Ni4CuAl3 (space group P4/mmm, tetragonal)
functional: HSE12s
theoretical band gap: 0.00 eV

Ca4PNBr2 (space group P2/m, monoclinic)
functional: r2SCAN meta-GGA
formation energy: -1.71 eV per atom

Ti2ZnSn (space group I-4m2, tetragonal)
functional: DFT (PBEsol)
remark: doubtful
phonon-limited resistivity at 300 K: 53.7 μΩ cm

TiSn2S3Se3 (space group R3, rhombohedral)
functional: HSE06+D3(BJ)
theoretical band gap: 0.68 eV

Nb4Mo3Ru (space group Pmmm, orthorhombic)
functional: DFT (PBEsol)
lowest optical phonon at the zone centre (negative if imaginary): 101.9 cm⁻¹

In6PAs5 (space group C222, orthorhombic)
functional: r2SCAN+D3(BJ)-ATM
hole mass (harmonic mean over directions): 0.057 m_e

ordered Mg0.8Zn0.2O (space group I4/m, tetragonal)
functional: SCAN
remark: doubtful
hole mass (harmonic mean over directions): 2.273 m_e

LaPdCuZn (space group R3m, rhombohedral), -1.2% biaxial strain parallel to (11-20)
functional: HSE06 hybrid DFT
theoretical band gap: 0.00 eV

La3CuGe3 (space group Imm2, orthorhombic)
functional: HISS
theoretical band gap: 0.00 eV

Ba3In2Zn (space group P4/mmm, tetragonal), with the lattice vectors of Ba3Mg2Zn
functional: DFT (PBEsol)
resistivity times mean free path, ρλ (along c): 21.21 10⁻¹⁶ Ω m²

Ta3C2 (space group P4/mbm, tetragonal)
functional: DFT (PBEsol)
volume: 11.8 Å³ per atom

GaAlSSe2 (space group Cc), -1.5% biaxial strain in the (001) plane
functional: PBE0-1/3
theoretical band gap: 4.62 eV

TaMoSi (space group P-62m, hexagonal)
functional: PET-OMAD-S (machine-learned potential)
elastic constant C44: 130.3 GPa
Poisson's ratio (Hill average): 0.278
longitudinal speed of sound in a polycrystal: 5.776 km/s
transverse speed of sound in a polycrystal: 3.201 km/s
elastic Debye temperature: 430.2 K

CaCu2Ag2 (space group I4/mmm, tetragonal)
functional: WC
remark: doubtful: it includes the strain energy of another functional's geometry
formation energy: -0.06 eV per atom

TaPd (space group P4/nmm, tetragonal)
functional: HSE06 hybrid DFT
volume: 16.4 Å³ per atom

Cu2GeS2Te (space group Imm2, orthorhombic), +2% strain along [010], no Poisson relaxation
functional: HSE06 hybrid DFT
theoretical band gap: 1.12 eV

Y6Pd2LiHg3 (space group I4mm, tetragonal)
functional: DFT (PBEsol)
density of states within about 0.4 eV of the Fermi level: 0.772 states/eV per atom
shear modulus (Hill average): 29.37 GPa
Young's modulus (Hill average): 77.69 GPa
elastic constant C11: 120.2 GPa
elastic constant C12: 43.63 GPa
elastic constant C13: 57.83 GPa

AlIn3Te4 (space group Pm-3m)
functional: DFT (PBEsol)
volume: 28.0 Å³ per atom

Sn5GeSe6 (space group C2/m, monoclinic)
functional: PET-MAD-S 1.6 (machine-learned potential)
formation energy: -0.36 eV per atom

Ca2MgNBi (space group P4/mmm, tetragonal), with the lattice vectors of Ca2MgNSb
functional: r2SCAN+SOC
theoretical band gap: 0.00 eV

Hg3STe2 (space group Imm2)
functional: rev-vdW-DF2
remark: without LO-TO splitting
highest zone-center phonon: 232 cm⁻¹

PdCd2Ga (space group Fmmm, orthorhombic), with the lattice vectors of PdAu2Ga
functional: r2SCAN meta-GGA
density of states within about 0.4 eV of the Fermi level: 0.307 states/eV per atom
highest zone-centre vibration of the computed cell: 216.7 cm⁻¹

MoPdNi2Ge2 (space group P4mm, tetragonal)
functional: DFT (PBEsol)
elastic constant C33: 318.3 GPa
elastic constant C44: 59.03 GPa
Poisson's ratio (Hill average): 0.358
longitudinal speed of sound in a polycrystal: 5.457 km/s
transverse speed of sound in a polycrystal: 2.563 km/s
elastic Debye temperature: 362.0 K

Tl2SbBi (space group I-42d, tetragonal)
functional: PET-MAD-S 1.6 (machine-learned potential)
remark: without LO-TO splitting
highest zone-center phonon: 141 cm⁻¹

NiCu4 (space group I4/m, tetragonal), with the lattice vectors of PdCu4
functional: DFT (PBEsol)
lowest optical phonon at the zone centre (negative if imaginary): 142.9 cm⁻¹

SICl (space group P1, triclinic)
functional: rVV10
remark: doubtful: it relaxed to a cell whose proportions differ from the given one's by over 8%
lowest optical phonon at the zone centre (negative if imaginary): 32.45 cm⁻¹

In2GeTe4 (space group C2/m, monoclinic)
functional: DFT-LDA
density of states within about 0.2 eV of the Fermi level: 0.253 states/eV per atom

NiAs-type NbS, -2% strain applied along the [1-100] axis
functional: DFT-LDA
volume: 14.9 Å³ per atom
expt.: unstrained NbS (P63/mmc): volume 15.42 Å³/atom (diffraction)

Cu5Ge (space group Cmmm, orthorhombic)
functional: HSE06 hybrid DFT
theoretical band gap: 0.00 eV

HCl (space group P6_3mc, hexagonal)
functional: r2SCAN meta-GGA
volume: 21.0 Å³ per atom
expt.: HCl (Cmc21): volume 19.77 Å³/atom (diffraction)

SrYAl4 (space group I-4m2, tetragonal)
functional: r2SCAN meta-GGA
formation energy: -0.32 eV per atom

ScVO4 (space group I4_1/amd, tetragonal), with the lattice vectors of DyVO4
functional: MACE-MPA-0 (machine-learned potential)
lowest optical phonon at the zone centre (negative if imaginary): -142.9 cm⁻¹